Calculated properties

compound  space group  system  theory  remark  highest zone-center phonon frequency [cm-1]  measured
MgPbCdO<sub>2</sub>ICl  Cm, #8  -  r²SCAN  without LO-TO splitting  528  -
SrCO<sub>3</sub>  R3m, #160  -  r²SCAN  without LO-TO splitting  1438  SrCO3 (Pnma): highest zone-centre phonon 1546 cm⁻¹ (298 K, Raman spectroscopy)
WZ GaAs  -  +4.5% shear deformation between [0001] and [11-20]  PET-MAD-S 1.6 (machine-learned potential)  without LO-TO splitting  262  GaAs (P63mc): highest zone-centre phonon 267 cm⁻¹ (nanostructure, Raman scattering at room temperature)
AlGeO<sub>3</sub>  P-31m, #162  -  GGA-PBEsol  without LO-TO splitting  791  -
Hf2SnS2Se4  P3m1  -2% uniaxial strain along [11-20]  r2SCAN+D3(BJ)  without LO-TO splitting  337  -
RaInO6I  P312  -  GGA-PBEsol  without LO-TO splitting  669  -
B<sub>3</sub>PSb<sub>2</sub>  P3m1, #156  -  r²SCAN  without LO-TO splitting  748  -
InGeO<sub>3</sub>  P-31m, #162  -  r2SCAN+D3(BJ)  without LO-TO splitting  779  -